Q: What does PBE give for LiMn2Te4 [Fd-3m, #227] (spins ferromagnetic)?
A: The computed electronic band gap is 0.00 eV.

Task: estimate the PBEsol result for TaFeB [P-62m, #189].
Answer: average DOS within approximately ±0.2 eV of the Fermi level 0.611 states/eV per atom

Q: What does PBEsol give for MgZnO2 [P4mm, #99] (+1.5% uniaxial strain along [001]) (remark: without LO-TO splitting)?
A: The highest Γ-point phonon frequency is 593 1/cm.

As measured, Ti (P63/mmc) has a density of 4.5 g/cm³ (298 K). As measured, Ti (fcc, Fm-3m) has a = 4.116 Å (film, nanostructure, nanocrystalline, ECR plasma sputtered on NaCl, X-ray and electron diffraction).
Q: What does PBEsol give for face-centered cubic Ti?
A: The cell length a is 4.054 Å, the density is 4.772 g/cm³ and the mean nearest-neighbor separation is 2.867 Å.

Experiment gives ZrGeO4 (I41/a) at ambient pressure a volume of 10.41 Å³/atom (diffraction).
Q: What does PET-OMat-S (machine-learned potential) give for ZrGeO4 [I-4m2, #119] (at 2 GPa)?
A: The atomic volume is 12.7 Å3/atom.

Task: estimate the PBEsol result for Sc2Ni2SnS [R3m, #160] (+1% biaxial strain in the (0001) plane) (remark: doubtful).
Answer: average DOS within approximately ±0.2 eV of the Fermi level 0.134 states/eV per atom

Q: What does MACE-MPA-0 (machine-learned potential) give for SmNiFeGa2 [I-4m2, #119] (remark: not the ground state)?
A: The formation energy per atom is -0.40 eV atom⁻¹.

Q: What does PBE0@PBE give for Al3P2As [P3m1, #156] (+1.5% uniaxial strain along [1-100])?
A: The computed electronic band gap is 2.79 eV.

Task: estimate the r²SCAN+D3(BJ) result for In2GaP2Bi [P3m1] (remark: doubtful: it includes the strain energy of another functional's geometry).
Answer: formation energy per atom -0.24 eV atom⁻¹

Experimentally, unstrained TaN (hexagonal) has a Young's modulus of 590 GPa.
Q: What does PET-OMAD-S (machine-learned potential) give for TaN [P-6m2, #187] (on the lattice of WN)?
A: The G_VRH is 239.8 GPa, the VRH-averaged elastic modulus E is 598.8 GPa, the single-crystal elastic constant C11 is 719.6 GPa, the single-crystal elastic constant C12 is 264.6 GPa, the single-crystal elastic constant C13 is 192.4 GPa and the single-crystal elastic constant C33 is 833.1 GPa.

Q: What does PBEsol give for TaRu2 [Fd-3m] (on the lattice of TaFe2)?
A: The average DOS within approximately ±0.2 eV of the Fermi level is 0.909 states/eV per atom.

Q: What does PBE+D3 give for CdSiN2 [R3m, #160] (on the lattice of ZnSiN2)?
A: The computed smallest valence-to-conduction band gap at the same k-point is 0.169 eV.

Experimentally, Cd0.8Zn0.2Te (alloy, F-43m) has an optical gap of 1.57 eV (300 K, transmission cut-on energy, optical transmission).
Task: estimate the HSE06@PBE result for Cd4ZnTe5 [Imm2] (-3% biaxial strain in the (001) plane).
Answer: computed electronic band gap 1.41 eV

Q: What does PBEsol give for Au3Cu5Sn8 [Pm] (+3% uniaxial strain along [001])?
A: The cell length a is 7.180 Å, the unit cell dimension b is 4.192 Å, the cell parameter along the c axis is 10.70 Å, the density is 9.580 g/cm³, the mean nearest-neighbor separation is 2.646 Å and the shortest Au–neighbor distance in the first coordination shell is 2.642 Å.

Task: estimate the PBEsol result for Ca3In2P4 [Pnnm].
Answer: electron band mass 0.22 mₑ

Task: estimate the PET-OMat-S (machine-learned potential) result for LaNiHgSi [Cmmm, #65] (+1% biaxial strain in the (001) plane).
Answer: atomic volume 21.0 Å3/atom